Calculated properties

| Formula | Symmetry | Method | Result | expt. |
|---|---|---|---|---|
| monoclinic Zn₃In₂S₆ | P2/m | DFT-r2SCAN | calculated bandgap 2.21 eV | Zn3In2S6 (hexagonal): optical gap = 2.88 eV (77 K) |
| orthorhombic LiI·H₂O | Pmma | r2SCAN+rVV10 | average volume per atom 15.1 A^3/atom | - |
| orthorhombic CaMgCd | Pnma | DFT-r2SCAN | energy width of the hyperbolic regime 0.00 eV; C*ab 6; perceptual lightness L* 91; colour coordinate a* -1; b* 6; lowest plasma energy ħω_p over all polarisations 3.93 eV | - |
| Co2CuGe | I4/mmm | DFT-r2SCAN | magnetic moment 0.00 μB/atom | - |
| trigonal Li₃H₂ | P3̄m1 | r2SCAN+rVV10 | lowest plasma energy ħω_p over all polarisations 2.27 eV; solar absorptance of a flat surface 52 %; −ε1/ε2 at 633 nm 0.00; 633 nm reflectivity 52 % | - |
| KAcO2 | I41/amd | DFT-r2SCAN | εs 36.8 | - |
| Nb3N4 | Pm-3m | r2SCAN, from the optical spectrum | conduction-electron plasma energy 7.07 eV | - |
| ScIr2In | Fm-3m | DFT-r2SCAN | magnetic moment 0.00 μB/atom | - |
| BiNbS2 | P63/mmc | DFT-PBEsol | minimum plasma frequency over all directions 1.79 eV; largest principal value of the plasma frequency tensor 5.97 eV; root mean square Fermi velocity 10.04 10⁵ m/s; ρλ product 21.8 10⁻¹⁶ Ω m²; resistivity–mean free path product along the most favorable axis 15.9 10⁻¹⁶ Ω m²; ρ × λ (worst-case axis) 88.3 10⁻¹⁶ Ω m² | - |
| trigonal ScBe₂Ge₂ | P3̄m1 | DFT-r2SCAN | crystallographic density Dx 4.37 g/cm³; E_compound − E_competing phases 143 meV atom⁻¹; energy of cohesion 4.13 eV atom⁻¹; N(EF) 0.32 per eV per atom | - |
| pyrochlore Y2Ge2O7 | Fd-3m | DFT-HSE06 | average volume per atom 11.0 A^3/atom | Y2Ge2O7 (P41212): volume = 13.02 Å³/atom (diffraction) |
| rhombohedral Lu₂OH₂I₂ | R3m | r2SCAN with spin-orbit coupling | valley splitting at the valence band maximum (r2SCAN) 0.000 meV | - |